DFT results

With r²SCAN, we obtain for tetragonal Heusler Rh2FeSn a largest atomic moment of 3.38 μB, a magnetisation of 0.81 T, a size of the spin polarisation at Fermi level of 8 % and a lead of parallel spins over the best other order of 126.8 meV per magnetic atom. Experiment gives it a saturation moment per atom of 0.925 μB.

With r²SCAN, we obtain for CaInO2Cl in C2/m a volume of 18.2 Å³/atom.

With r²SCAN, we obtain for Ba2LuBiO6 in R-3 a density of 8.09 g/cm³, an energy above competing phases of -98 meV/atom and a cohesive energy of 5.45 eV/atom.

With r²SCAN, we obtain for the (113) surface of TiGeSb in P4/nmm a work function of 4.59 eV.

With r²SCAN, we obtain for TiNbAs in Pnma a magnetic moment of 0.00 μB/atom.

Calculations on the (031) surface plane of dimorphite (tetraarsenic trisulfide) in Pnma with r2SCAN+D4 yield a surface energy of 0.15 J/m2.

With r²SCAN, we obtain for Ti2S3 (titanium sesquisulfide) in C2/m (non-spin-polarized) a bulk modulus of 89 GPa.

With r²SCAN, we obtain for NaGeSbO5 in C2/c a shear modulus of 53 GPa and a Young's modulus of 136 GPa.

Calculations on Sr2CuCrO3S in P4/nmm with r²SCAN yield a density of 5.27 g/cm³, an energy above competing phases of 25 meV/atom and a cohesive energy of 5.10 eV/atom.

With r²SCAN, we obtain for MnFeGe2 in P21 a volume of 13.7 Å³/atom.

Calculations on BaAg2S2 in P-3m1 with r2SCAN+rVV10 yield a magnetic moment of 0.00 μB/atom.

Calculations on ZrTi4N in C2/c with r²SCAN yield a formation energy of -0.68 eV/atom.

With r2SCAN+rVV10, we obtain for the (101) surface plane of Si2BP in I-42d a surface energy of 1.97 J/m2.

Calculations on AgCdF3 in R3c with HSE yield a calculated band gap of 3.13 eV.

Calculations on Cd4MnTe5 in I-4 with r2SCAN+rVV10 yield a largest atomic moment of 4.37 μB, a magnetisation of 0.00 T and a lead of parallel spins over the best other order of -5 meV per magnetic atom.

With HSE, we obtain for SrLaMnSbO6 in Pc a magnetic moment of 0.00 μB/atom.

Calculations on NaSrAs3O9 in P-1 with r2SCAN+rVV10 yield a magnetic moment of 0.00 μB/atom.

Calculations on Li2CrO3 in C2/c with r2SCAN+U yield a magnetic moment of 0.00 μB/atom.

With r2SCAN+rVV10, we obtain for Sb4S5Cl2 in Pnma a shear modulus of 13 GPa and a Young's modulus of 32 GPa.

With a photovoltaic cell's simulation (drift-diffusion, with HSE06's gap and AMSET on r2SCAN's bands), we obtain for ZnSb2O5 in Pbca a cell efficiency under the laser at 638 nm of 0.00 %.

With r2SCAN+rVV10, we obtain for the (20-1) surface plane of Tl3PmS3 in P21/m a surface energy of 0.27 J/m2.

With HSE, we obtain for Li3LaAs2 in P-3m1 a calculated band gap of 0.85 eV.

Calculations on Ti4BeN2 in Cmcm with r²SCAN yield a shear modulus of 142 GPa and a Young's modulus of 343 GPa.

With HSE, we obtain for ordered In0.75Ga0.25N in Cm a magnetic moment of 0.00 μB/atom.